At the PBEsol level, HfZn3AlGa2 (C2/m) (C2/m order with 33% unlike pairs) shows a volume of 17.5 Å³/atom.
At the LAK level, lithium metatantalate (Fd-3m) shows a volume of 14.0 Å³/atom. Measurements on LiTaO3 (R3c) find a volume of 10.56 Å³/atom (diffraction).